Computed values

BiInSb4Te9 [Cm, monoclinic]
functional: PET-MAD-S 1.6+D3(BJ) (machine-learned potential)
lowest optical phonon at the zone centre (negative if imaginary): 37.08 cm⁻¹

AlN [F-43m, cubic]
functional: PBE+D3(BJ)
calculated smallest direct gap: 3.936 eV
observed: AlN (F-43m): smallest direct gap = 5.93 eV (film, spectroscopic ellipsometry)

Lu4S5O (100) surface [C2, monoclinic], 9.8-Å-thick slab
functional: DFT (PBEsol)
electron affinity: 3.19 eV

Ga2Al3PAs4 (100) surface [I-4m2, tetragonal], 8.0-Å-thick slab
functional: DFT (PBE)
electron affinity: 4.03 eV

AlInB2O6 [R-3, rhombohedral]
functional: DFT (PBEsol)
mean electronic relative permittivity: 3.517
long-wavelength refractive index (mean over directions): 1.875
birefringence (extraordinary less ordinary index): -0.105

Ni8MgMn3Sn4 [Pm-3m]
functional: SevenNet-0 (machine-learned potential)
volume: 14.0 Å³ per atom

PtCuAl3 [P3m1, trigonal]
functional: DFT (PBEsol)
density of states within about 0.2 eV of the Fermi level: 0.202 states/eV per atom

CuPt-type GaAs0.5Sb0.5, neutral Ga interstitial, 28-site supercell
functional: revPBE+D3(BJ)
remark: doubtful
density of states within about 0.4 eV of the Fermi level: 0.118 states/eV per atom

L12 Fe3Pt [Pm-3m], (111) surface, 8.6 Å film
functional: revPBE
work function: 4.65 eV

Ge3Si [R3m], (11-20) surface, 7.9 Å film, hydrogen-capped
functional: DFT-LDA
ionization energy: 4.60 eV

NbMo3S8 [P-6m2, hexagonal], neutral S vacancy (site 3 of 4), 36-site supercell
functional: PBE+D3(BJ)
density of states within about 0.4 eV of the Fermi level: 0.235 states/eV per atom

TaRuNiAl (110) surface [P4mm, tetragonal], 6.3-Å-thick slab
functional: DFT (PBEsol)
surface energy: 2.17 J/m²

HfSSe [P3m1, trigonal]
functional: PBE+D3(BJ)
calculated smallest direct gap: 1.573 eV

Cd6S5Te [P1, triclinic]
functional: r2SCAN meta-GGA
electron effective mass: 0.14 electron masses

Na2LiSbO4 [P-6m2], Mg substituting for Li, under -1% of biaxial strain in the (0001) plane (on the ordered crystal's own axes), 1 in 4
functional: PET-MAD-S 1.6+D3(BJ) (machine-learned potential)
substitution energy: -2.41 eV

GaAlB4N6 [Cm, monoclinic], Zn at the Al position, 1-in-6 replacement
functional: DFT (PBE)
substitution energy: 4.12 eV